At the TPSS level, ZrHfGe$_2$O$_8$ [I-4, No. 82] shows a calculated min. direct gap of 4.402 eV.
According to MACE-MPA-0 (machine-learned potential), AlCuTi$_2$ [P4/mmm, No. 123] has a lowest zone-center optical phonon frequency (negative if imaginary) of 151.5 cm^-1.
At the LDA level, cubic WCaBa$_2$O$_6$ (remark: doubtful: it includes the strain energy of another functional's geometry) shows a formation energy of -3.17 eV/atom.
At the SCAN level, CoNi4Si10 [I4/m] (at 10 GPa) shows a mean density of states in a window of roughly ±0.4 eV centred on E$_F$ of 0.175 states/eV per atom.
According to SCAN, SnRuBa$_2$O$_6$ [Fm-3m, No. 225] (at 6 gigapascals) (remark: doubtful: the run may have ended in a false, metastable or unconverged electronic or spin state) has a net magnetization of 0.00 μB/atom.
At the PW91 level, Ti$_6$C$_5$N [P-3m1, No. 164] shows a mean density of states in a window of roughly ±0.4 eV centred on E$_F$ of 0.207 states/eV per atom.
At the HSE06@PBE level, zabuyelite (Li$_2$CO$_3$) (+2.4% isotropic strain within the (001) plane) shows a calculated min. direct gap of 7.219 eV. In experiments on unstrained Li2CO3 (C2/c), the optical gap is 7.5 eV (roughly, between 7.1 and 7.6 eV by the onset's assumed shape, at 295 K, by reflection electron energy loss spectroscopy).
According to MACE-MPA-0 (machine-learned potential), EuPtAlZn2 [Imm2] has a lowest zone-center optical phonon frequency (negative if imaginary) of 69.45 cm^-1.
At the PBE level, ordered Hf$_{0.25}$Zr$_{0.75}$O$_2$ [C222, No. 21] (+3% isotropic strain within the (100) plane) shows a direction-averaged hole mass m$_h$ (harmonic mean) of 2.055 m₀, a total energy per atom referenced to zero strain of 13.29 meV atom⁻¹ and an average of the two in-plane principal stresses (tension taken as positive) of 4.884 GPa.
According to PBEsol, Al$_6$Ti$_3$Hf$_3$C$_{10}$ [P-3m1, No. 164] has a crystallographic density D$_x$ of 6.481 g cm⁻³, an average nearest-neighbor distance of 2.089 angstrom, a lattice parameter along the a axis of 3.266 angstrom, a cell parameter along the c axis of 26.66 angstrom and an average distance from the Ti site to its first coordination shell of 2.210 angstrom.
At the PET-MAD-S 1.6 (machine-learned potential) level, AuPd$_2$ [Immm, No. 71] (shear strain of +4.5% between the [100] and [010] directions) shows a lowest zone-center optical phonon frequency (negative if imaginary) of 99.23 cm^-1.
According to r2SCAN, a sheet of Sb2SeTe2 (+1.6% biaxial strain in its plane) (remark: doubtful) has an electron affinity of 4.26 eV.
At the PBEsol level, Ba$_2$SbVO$_6$ [Pm, No. 6] shows a formation energy of -2.30 eV/atom.
According to PBE, Ba2LaTaO6 [C2/m] (remark: doubtful) has a direction-averaged hole mass m$_h$ (harmonic mean) of 1.775 m₀.
At the PET-MAD-S 1.6 (machine-learned potential) level, ordered InP$_{0.5}$As$_{0.5}$ [C2, No. 5] shows a bulk modulus of 60 GPa.
According to LDA, TiSi [Cmmm, No. 65] (+1.5% isotropic strain within the (001) plane) has a mean atomic volume of 14.0 A^3/atom.
According to HSE06@PBE, alpha-PbCsBr$_3$ has a calculated min. direct gap of 1.892 eV.
At the PBE level, Zn3O2Se [Imm2] shows a mean atomic volume of 15.3 A^3/atom.
At the PBE+D3(BJ) level, SnZr$_2$Hf$_2$S$_{10}$ [P-3m1, No. 164] (-0.75% isotropic strain within the (0001) plane) shows a mean atomic volume of 21.6 A^3/atom.
At the r2SCAN level, YAlO3 [R3m] (on the lattice of ScAlO3) shows a calculated band gap E$_g$ of 3.94 eV.
According to MACE-MPA-0 (machine-learned potential), liberite (BeLi$_2$SiO$_4$) has a formation energy of -2.76 eV/atom.
According to PBE, PdRuFe$_2$ [P4/mmm, No. 123] (remark: not the ground state) has a crystallographic density D$_x$ of 10.06 g cm⁻³, an average nearest-neighbor distance of 2.619 angstrom, a lattice parameter along the a axis of 2.666 angstrom, a cell parameter along the c axis of 7.414 angstrom and a mean bond length between the Ru site and its 12 nearest neighbours of 2.624 angstrom.
At the rVV10 level, GaAsP$_2$Te$_6$ [R3, No. 146] (remark: without LO-TO splitting) shows a highest optical phonon frequency at Γ of 363 cm^-1.
At the PBEsol+D3(BJ) level, InBAs$_2$ [P-4m2, No. 115] (+3% isotropic strain within the (001) plane) shows a mean density of states in a window of roughly ±0.2 eV centred on E$_F$ of 0.038 states/eV per atom, a total energy per atom referenced to zero strain of 13.54 meV atom⁻¹ and an average of the two in-plane principal stresses (tension taken as positive) of 3.689 GPa.
According to PET-OMat-S (machine-learned potential), Pd2InAs [Pmn21] has a bulk modulus of 108 GPa.
According to PBEsol, In$_6$SbAs$_5$ [P3m1, No. 156] ([0001] axis strained uniaxially by -3%) has a calculated band gap E$_g$ of 0.00 eV.
At the optB88-vdW level, ZrSiC$_2$ [P6$_3$mc, No. 186] ([0001] axis strained by -2.25%, remaining dimensions unchanged) shows an electron effective mass m* of 0.50 m₀.
According to PBEsol, SnTiBa$_2$O$_6$ [P4/mmm, No. 123] (at 5 gigapascals) has a dilatation ΔV/V of -2.809 %.
At the PBEsol level, PdNiSi2 [P21/m] shows a lattice parameter along the a axis of 5.352 angstrom, a lattice parameter b of 3.389 angstrom, a cell parameter along the c axis of 5.837 angstrom, a crystallographic density D$_x$ of 6.941 g cm⁻³, an average nearest-neighbor distance of 2.327 angstrom and a conventional unit cell angle β of 90.44 deg.
At the HSE06 level, double perovskite ScNaCs$_2$Br$_6$ shows a calculated band gap E$_g$ of 4.62 eV.
According to r2SCAN, PbCs$_2$F$_6$ [Fm-3m, No. 225] (at 0.5 gigapascals) has a mean atomic volume of 21.1 A^3/atom.
At the PBE level, Ni$_2$RuFe [Fm-3m, No. 225] (remark: not the ground state; doubtful) shows a mean density of states in a window of roughly ±0.2 eV centred on E$_F$ of 1.493 states/eV per atom, a Fermi velocity averaged over the Fermi surface of 1.852 10⁵ m/s, an electron spin polarization in an energy window around E$_F$ of -0.16 % and a largest local spin magnetic moment μ$_{spin}$ of 2.732 Bohr magnetons.